First-principles data

crystal & symmetry & case & lab value & functional & remark & theoretical electronic band gap [eV] \\
\hline
Ag2SnGeSi2P6 & P1 & - & - & HISS & doubtful & 0.62 \\
tetragonal intermetallic HfTiCu & I4mm, No. 107 & - & - & DFT-r2SCAN & - & 0.00 \\
tetragonal intermetallic Zr4NbPd3(110) surface & P4/mmm, No. 123 & 9.6 Å thin film & - & HSEsol & - & 0.00 \\
tetragonal bismuth oxide bromide & P4/nmm, No. 129 & sheet, 1 layer thick & bulk BiOBr (P4/nmm): band gap = 2.83 eV (powder, diffuse reflectance) & mTASK & - & 3.85 \\
tetragonal francium potassium niobium oxide (FrK2NbO4) & I-42m, No. 121 & (100)-oriented surface, 16.2 Å thin film & - & mBEEF & - & 3.43 \\
tetragonal ytterbium nickel phosphide (YbNi2P2) & I4/mmm, No. 139 & - & - & HISS & - & 0.00 \\
orthorhombic Ga5NAs4(100) surface & Imm2, No. 44 & 5.8 Å thin film & - & BEEF-vdW & - & 0.60 \\
orthorhombic intermetallic Nb3V5(100) surface & Cmmm, No. 65 & 7.8 Å thin film & - & r2SCAN+D3(BJ)-ATM & - & 0.00 \\
hexagonal scandium zinc aluminum germanide (Sc3ZnAl3Ge2) & P-62m, No. 189 & (10-10)-oriented surface, 11.7 Å thin film & - & HISS & - & 0.00 \\
monoclinic intermetallic NbRh(010) surface & P21/m, No. 11 & 9.1 Å thin film & bulk NbRh (phase not stated): band gap = 0 eV (a metal, no gap) & HSE03 & - & 0.00 \\
tetragonal sodium lithium chromium oxide (NaLi2CrO4) & I-42m, No. 121 & (100)-oriented surface, 7.5 Å thin film & - & WC & - & 0.00 \\
trigonal GaRbPH(11-20) surface & P3m1, No. 156 & 5.9 Å thin film & - & HISS & - & 2.21 \\
cubic molybdenum cobalt gallium sulfide (Mo4CoGaS8) & F-43m, No. 216 & - & - & TASK & doubtful: the cell's symmetry or starting geometry may have kept it from a lower structure & 0.00 \\
monoclinic intermetallic CaMg5Sn6(010) surface & C2/m, No. 12 & 14.3 Å thin film & - & rev-vdW-DF2 & - & 0.00 \\
CrNi5Zn4 & P4/mmm & (110) surface, 5.5 Å film & - & HSEsol & - & 0.00 \\
cubic intermetallic MgHfPtPd(110) surface & F-43m, No. 216 & 4.6 Å thin film & - & HISS & - & 0.00 \\
tetragonal intermetallic Ti2PtNi2(100) surface & P4/mbm, No. 127 & 13.4 Å thin film & - & DFT-HSE06 & - & 0.00 \\
MnAl & Pmma & - & - & PBEsol+DMFT & - & 0.00 \\
tetragonal intermetallic Cr5Al(101) surface & P4/mmm, No. 123 & 5.5 Å thin film & - & PBEsol+DMFT & - & 0.00 \\
intermetallic La2Sc & - & (110) film, ~10 Å thick, outermost La replaced by Ag & - & DFT-HSE06 & - & 0.00 \\
ordered PbS0.5Se0.5 & - & sheet & - & HSE06@PBE & - & 2.01 \\
tetragonal intermetallic Ti5Ga3 & I4/mcm, No. 140 & - & - & PBEsol+DMFT & - & 0.00 \\
zirconium indium nitride (Zr2InN) & - & (11-20) film, slab thickness of about 10 Å, indexed in the ordered cell, In atoms nearest the surface replaced with Bi & - & SG4 & - & 0.00 \\
tetragonal CuHfSiAs(100) surface & P4/nmm, No. 129 & 5.4 Å thin film & - & DFT-HSE06 & - & 0.00 \\